According to r2SCAN meta-GGA, BaLa3Sc2Mg2Ge4H3 (No. 129) has an atomic volume of 21.3 A^3/atom.

At the an estimate of Ce³⁺'s light (r2SCAN+U ΔSCF and a learned potential's force constants) level, TlBaI3 (Pnma) shows an estimated ΔE_Stokes(Ce³⁺) of 0.08 eV and a predicted full width at half maximum of each of the two Ce³⁺ emission sub-bands at 300 K of 106 meV.

According to r2SCAN+rVV10, strontium pyrotantalate (No. 63) has a ⟨γ⟩_Wulff of 1.06 J m⁻², a Wulff area fraction of the main facet family of 46 %, a flatness of the Wulff polyhedron of 1.74 and a formation energy at a particle size of 5 nm of -3.246 eV/atom.

According to r2SCAN meta-GGA, the (103) surface of Nd5NSe4 (P-1) has an E_vac − E_F of 2.46 eV.

At the r2SCAN meta-GGA level, the (001) surface plane of La18OTe35 (No. 6) (remark: on the OTe8 side of (001), N next to La, H to O) shows a final-state energy for NH3 dissociation onto adjacent sites (r2SCAN) of -0.58 eV.

According to r2SCAN meta-GGA, CoNiPt4 (No. 156) has a B_0 of 241 GPa.

According to r2SCAN meta-GGA, the (0001) surface plane of Rb2Sn2O3 (No. 166) has a valence band maximum below the vacuum level of 2.71 eV.

According to r2SCAN meta-GGA, CsLaIr4Ge2Si2 (No. 123) has a mass density of 9.62 g/cm³, an E_coh of 5.77 eV/atom and a DOS at E_F of 0.366 per eV per atom.

According to r2SCAN meta-GGA, WRu2Ir (No. 123) has an enthalpy of formation of -0.18 eV/atom.

According to r2SCAN meta-GGA, La2ON (No. 166) has a modulus of rigidity of 68 GPa and a Young's modulus of elasticity of 173 GPa.

At the r2SCAN meta-GGA level, BiIrMo3O12 (No. 148) shows a mass density of 4.34 g/cm³, a formation energy with respect to competing phases of 38 meV per atom and an E_coh of 5.33 eV/atom.

At the r2SCAN meta-GGA level, the (10-1) surface plane of Bi2In3O5F5 (No. 2) shows a γ_surf of 0.78 J m⁻².

According to r2SCAN+D4, HfTe5 (Cmcm) has a B_0 of 23 GPa.

According to r2SCAN meta-GGA, the (10-11) surface plane of KW6Te8 (No. 148) has a r2SCAN-calculated energy of nondissociative adsorption of CH4 of -0.16 eV.

At the r2SCAN meta-GGA level, KBa4O4 (I4/m) (no spin) shows an enthalpy of formation of -2.33 eV/atom.

At the r2SCAN meta-GGA level, HfFeSb (No. 216) shows an enthalpy of formation of -0.34 eV/atom.

According to the study of adsorption in HSE06+D4 (starting from r2SCAN's structures), the (100) surface plane of MgMo9Zn7Al18Ge (No. 1) has a HSE06-D4 E_ad of N of -1.82 eV.

At the vdW-DF3-opt2 level, copper iodide (No. 62) shows an enthalpy of formation of -0.12 eV/atom. Measurements on CuI (marshite, F-43m) find a formation enthalpy of -67.8 kJ/mol (298 K).

At the r2SCAN+rVV10 level, the (101) surface plane of MoZn4In8Sn3Sb15Te (No. 6) shows a γ_surf of 0.65 J m⁻².

At the the study of a defect (r2SCAN+rVV10, against HSE06's band edges) level, the H(i) defect in B14As3P11 (No. 160) shows a defect formation energy E_f (E_F at midgap, most favorable chemical potentials) of 3.05 eV.

According to r2SCAN meta-GGA, Cr3Fe (P4/mmm) (remark: the magnetic order is undecided) has a maximum on-site magnetic moment of 2.45 Bohr magnetons, a μ_0M_s of 0.47 T, a Fermi-level spin polarization magnitude of 61 % and a FM stabilisation energy against the most favourable competing order of -147 meV per magnetic atom.

At the r2SCAN meta-GGA level, CaIrSi (Pnma) shows a modulus of rigidity of 59 GPa and a Young's modulus of elasticity of 153 GPa.

According to HSE06 hybrid DFT, La2Zr2O5SeS (No. 63) has a calculated lowest direct bandgap of 2.94 eV and a calculated fundamental gap including spin–orbit effects of 2.85 eV.

According to r2SCAN meta-GGA, BiTi8O7 (No. 65) has a mass density of 5.89 g/cm³, a formation energy with respect to competing phases of 29 meV per atom, an E_coh of 6.18 eV/atom and a DOS at E_F of 0.44 per eV per atom.

According to r2SCAN meta-GGA, ScTaN (P4/nmm) has a mass density of 9.35 g/cm³, a formation energy with respect to competing phases of 158 meV per atom, an E_coh of 6.89 eV/atom and a DOS at E_F of 0.68 per eV per atom.

At the r2SCAN+rVV10 level, Ag2PbAl2Sn3S8 (No. 14) shows a mass density of 4.85 g/cm³, a formation energy with respect to competing phases of 30 meV per atom and an E_coh of 3.95 eV/atom.

According to HSE06 hybrid DFT, ZnSiSb2 (I-42d) has a calculated lowest direct bandgap of 1.30 eV and a calculated fundamental gap including spin–orbit effects of 0.95 eV.

At the r2SCAN meta-GGA level, InTa4Te8 (R3m) shows a calculated band-gap energy of 0.31 eV.

At the r2SCAN meta-GGA level, Hf2N3 (No. 206) shows an atomic volume of 12.8 A^3/atom.

At the r2SCAN+rVV10 level, the (10-1) surface plane of Li3B13N14 (No. 6) shows a γ_surf of 0.38 J m⁻².

At the r2SCAN meta-GGA level, Zn5Se4S (No. 160) shows a modulus of rigidity of 31 GPa and a Young's modulus of elasticity of 81 GPa.

According to r2SCAN+rVV10, CsAg2I3 (No. 63) has an atomic volume of 39.0 A^3/atom. Experimentally, CsAg2I3 (Pnma) has a volume of 39.52 Å³/atom (diffraction).